DFT results

TiVO4 in Pc (+3% biaxial strain in the (010) plane) was studied in PW91 (remark: doubtful: the average over energy may be far from the value at the Fermi level itself, and can even change the other way), where its spin polarisation near the Fermi level equals 94.89 %.
Within PBEsol, ScInSiGeO7 in P1 (+2.4% biaxial strain in the (001) plane) is found to have an a-axis lattice constant of 4.945 Å, a cell length b of 5.567 Å, a lattice parameter c of 5.346 Å, a crystal density of 4.500 g cm⁻³, a mean distance to the closest neighbouring atom of 1.766 Å and a smallest first-neighbour distance of indium of 2.067 Å.
Within PBE, PtNi7Si8 in Cm is found to have a formation enthalpy of -0.5 eV atom⁻¹.
As measured, unstrained SiO2 (P63/mmc) has a volume of 15.23 Å³/atom (diffraction). Within non-SCC DFTB (tight binding), β-tridymite SiO2 in P63/mmc (+1.2% uniaxial strain along [11-20]) is found to have a mean atomic volume of 16 Å^3/atom.
Within r2SCAN, In2GaAs3 (indium gallium arsenide) in Imm2, #44 (remark: without LO-TO splitting) is found to have a highest phonon wavenumber at q = 0 (without LO–TO splitting) of 250 cm^-1.
Within r2SCAN+rVV10, ordered W0.5Mo0.5O3 in P4/mmm, #123 is found to have a calculated band gap of 0.2 eV.
Within MACE-MPA-0 (machine-learned potential), SnSiO3 in Pm-3m is found to have a mean atomic volume of 10 Å^3/atom.
InCu7O4 (indium copper oxide) in C2/m, #12 (-2% biaxial strain in the (001) plane) was studied in MACE-MPA-0 (machine-learned potential), where its strain energy equals 1.741 meV atom⁻¹ and its mean in-plane normal stress in the tension-positive convention equals -0.961 GPa.
Sc2LuAlO6 (scandium lutetium aluminum oxide) in P-6m2, #187 (at 16 GPa) was studied in HSE06, where its calculated band gap equals 5.4 eV.
intermetallic Fe2CoNi in Fm-3m, #225 (at 6 GPa) was studied in PBEsol, where its magnetic moment per atom equals 2.0 μB/atom.
MgCdZn2O4 in P3m1 was studied in MACE-MPA-0 (machine-learned potential), where its mean atomic volume equals 13 Å^3/atom.
Au3CsSbCl in P3m1, #156 was studied in PBE, where its formation enthalpy equals -0.4 eV atom⁻¹.
Within PBE0@PBE, Ge3Si3N8 in P-6 is found to have a calculated band gap of 5.2 eV.
Within MACE-MPA-0 (machine-learned potential), HfNbTi2O8 (hafnium niobium titanium oxide) in Pmmm, #47 (+2% biaxial strain in the (100) plane, other dimensions held) is found to have a strain energy of 11.08 meV atom⁻¹ and a mean in-plane normal stress in the tension-positive convention of 7.237 GPa.
TlV3O2F6 in P21/c was studied in PBE+U, where its formation enthalpy equals -2.7 eV atom⁻¹.
Within PBEsol, SnGeSi2O8 in P1, #1 (+1.6% uniaxial strain along [001]) is found to have a calculated direct band gap of 2.868 eV.
Within PBE, AlVC2 (aluminum vanadium carbide) in P3m1, #156 (+2% biaxial strain in the (0001) plane, other dimensions held) (remark: doubtful) is found to have a strain energy of 13.59 meV atom⁻¹.
Ge2SbGaS5 in P3m1, #156 was studied in LDA, where its lowest zone-centre optic mode frequency (negative when imaginary) equals -46.88 cm^-1.
beta-tin nitride (+2% uniaxial strain along [0001]) was studied in PBE, where its mean atomic volume equals 18 Å^3/atom.
RuCoNiGe6 (ruthenium cobalt nickel germanide) in C2/m, #12 was studied in MACE-MPA-0 (machine-learned potential), where its K0 equals 125 GPa.
BaSnS2 (barium tin sulfide) in P2_1/c, #14 was studied in r2SCAN, where its reciprocal of the direction-averaged inverse hole effective mass equals 0.425 mₑ.
Within LDA, Al2InSb2As in Imm2, #44 is found to have an average electron effective mass of 0.07 mₑ.
A sheet of GeSn2S3Se3 was studied in r2SCAN (remark: doubtful), where its E_vac − E_CBM equals 5.5 eV.
Within SevenNet-0 (machine-learned potential), SnGe2Si3N8 in C2, #5 (remark: without LO-TO splitting) is found to have a highest phonon wavenumber at q = 0 (without LO–TO splitting) of 918 cm^-1.
Hf3ZrTi2N6 (hafnium zirconium titanium nitride) in P-1, #2 (+0.8% biaxial strain in the (001) plane) was studied in r2SCAN+SOC, where its density of states within about 0.4 eV of the Fermi energy equals 0.366 states/eV per atom.
When unstrained Ni20B6Sn3 (Fm-3m) is measured, the volume is 10.26 Å³/atom (diffraction). Ni20B6Sn3 in Fm-3m, #225 (+1.5% uniaxial strain along [111]) was studied in PET-OMat-S (machine-learned potential), where its mean atomic volume equals 11 Å^3/atom.
Within PBEsol, Zn2SSe in P3m1 (-1.2% biaxial strain in the (0001) plane) is found to have a mean atomic volume of 20 Å^3/atom.
KCo2Zn9 in P6/mmm was studied in PBEsol, where its calculated band gap equals 0.0 eV.
intermetallic Ba3Ag2 in R-3, #148 (-2% uniaxial strain along [11-20]) was studied in PBEsol, where its mean atomic volume equals 39 Å^3/atom.
Within PBE, intermetallic Co2CuIn in P3m1, #156 (on the lattice of Co2CuAl) is found to have a magnetic moment per atom of 0.7 μB/atom.
Within PBEsol, Ag2KPS4 in I-42m, #121 (+1% biaxial strain in the (100) plane) is found to have a lowest zone-centre optic mode frequency (negative when imaginary) of 23.12 cm^-1, a relative permittivity εr (electronic contribution, averaged over directions) of 6.236 and a long-wavelength index of refraction (isotropic average) of 2.497.
Ti8C5 (titanium carbide) in R-3m, #166 (-2.4% biaxial strain in the (0001) plane) was studied in GFN1-xTB (tight binding), where its mean atomic volume equals 12 Å^3/atom.